With GFN1-xTB (tight binding), we obtain for GeSiC [No. 156] (under 12 GPa pressure) (remark: without LO-TO splitting) a top optical phonon of 722 cm-1.
With PET-OMAD-S (machine-learned potential), we obtain for Rh2PdZn3 [No. 123] (under 4 GPa pressure) (remark: without LO-TO splitting) a top optical phonon of 237 cm-1.
With rVV10, we obtain for BP [No. 187] (-3% strain along the [1-100] axis, no transverse cell relaxation) (remark: without LO-TO splitting) a top optical phonon of 1019 cm-1. In the lab, unstrained BP (zinc blende, F-43m) shows a highest zone-centre phonon of 794 cm⁻¹ (300 K, Raman scattering).
With DFT (PBEsol), we obtain for MgSiO3 [R3c] (at 6 GPa) (remark: without LO-TO splitting) a top optical phonon of 862 cm-1. In the lab, MgSiO3 (R-3) at ambient pressure shows a highest zone-centre phonon of 802 cm⁻¹ (powder, 293 K, Raman spectroscopy).
With DFT (PBEsol), we obtain for MgZnPbSnS4 [P2/m] (+2.4% uniaxial strain along [010], other dimensions held) (remark: without LO-TO splitting) a top optical phonon of 253 cm-1.
With hybrid DFT (HSE06), we obtain for Co2AlSi [No. 225] (+0.8% (110) biaxial strain) (remark: without LO-TO splitting) a top optical phonon of 374 cm-1.
Calculations on CSe [No. 62] with vdW-DF2 (remark: without LO-TO splitting) yield a top optical phonon of 986 cm-1.
With GFN1-xTB (tight binding), we obtain for NaAg4Br5 [No. 139] (-0.8% (001) biaxial strain) (remark: without LO-TO splitting) a top optical phonon of 164 cm-1.
Calculations on Al2CO [No. 166] with DFT (PBEsol) (remark: without LO-TO splitting) yield a top optical phonon of 759 cm-1.
With DFT (r2SCAN), we obtain for Hf2VIrO8 [Cmm2] (remark: without LO-TO splitting) a top optical phonon of 807 cm-1.
With DFT (r2SCAN), we obtain for ZrFeRhGa [No. 216] (+1.5% (001) biaxial strain) (remark: without LO-TO splitting) a top optical phonon of 235 cm-1.
Calculations on TiReS2Te2 [No. 156] with r2SCAN+D3(BJ) (remark: without LO-TO splitting) yield a top optical phonon of 380 cm-1.
Calculations on Ga3AlP3As [R3m] with DFT (r2SCAN) (remark: without LO-TO splitting) yield a top optical phonon of 446 cm-1.
With DFT (PBEsol), we obtain for Pt3Pd [Pm-3m] (on the lattice of Pt3Ag) (remark: without LO-TO splitting) a top optical phonon of 197 cm-1.
With DFT (PBEsol), we obtain for Hg2Zn3S2Te3 [R3m] (+0.5% biaxial strain in the (10-10) plane) (remark: without LO-TO splitting) a top optical phonon of 311 cm-1.
With MACE-MPA-0 (machine-learned potential), we obtain for Nd3SrN [No. 221] (remark: without LO-TO splitting) a top optical phonon of 121 cm-1.
Calculations on Pd3PtAg2S6 [P-3m1] with PET-OMat-S (machine-learned potential) (remark: without LO-TO splitting) yield a top optical phonon of 333 cm-1.
With DFT (r2SCAN), we obtain for Li2KInCl6 [No. 148] (remark: without LO-TO splitting) a top optical phonon of 319 cm-1.
With DFT (PBEsol), we obtain for Mn2NiPt9 [No. 164] ((0001) biaxial strain, ε_∥ = +2.4%, ε_⊥ = 0) (remark: without LO-TO splitting) a top optical phonon of 202 cm-1.
Calculations on Be2ZnHgS4 [P-42m] (-0.5% biaxial strain in the (001) plane) with DFT (PBEsol) (remark: without LO-TO splitting) yield a top optical phonon of 544 cm-1.
With DFT (r2SCAN), we obtain for Al2B2NAs3 [Cm] (remark: without LO-TO splitting) a top optical phonon of 1073 cm-1.
Calculations on Li2GaBSe4 [No. 82] (same cell size and shape as Li2GaBS4) with DFT (PBEsol) (remark: without LO-TO splitting) yield a top optical phonon of 657 cm-1.
Calculations on In2AlPSb2 [No. 119] with PET-OMAD-S (machine-learned potential) (remark: without LO-TO splitting) yield a top optical phonon of 321 cm-1.
With r2SCAN+D4, we obtain for CsBrF2 [No. 58] (under 4 GPa pressure) (remark: without LO-TO splitting) a top optical phonon of 452 cm-1.